DFT (PBEsol) run on HgSSeZn in R3m, -2.4% uniaxial strain parallel to [0001] finished: volume = 24 Å³/atom
MACE-MPA-0 (machine-learned potential) run on Lu2ScInN4 in I-4m2, -0.75% biaxial strain in the (110) plane finished: volume = 12 Å³/atom
CHGNet 0.3.0 (machine-learned potential) run on F2Sn in P41212, (110) biaxial strain, ε = +2% finished: volume = 19 Å³/atom; vs measured: unstrained F2Sn (P212121): volume = 18.11 Å³/atom (diffraction)
DFT (PBE) run on GeSi3 in Pmn21 finished: volume = 21 Å³/atom
optB88-vdW run on P4Si3 in P63/m, at 2 gigapascals finished: volume = 22 Å³/atom
AM05 run on CN3Ti4 in Cmmm, (100) biaxial strain, ε = -0.5% finished: volume = 9 Å³/atom
DFT (PBE) run on MoTiC2 in P-3m1 finished: volume = 11 Å³/atom
DFT-LDA run on Ge2MnNi2 in Cmcm, (100) biaxial strain, ε = -2% (remark: doubtful) finished: volume = 12 Å³/atom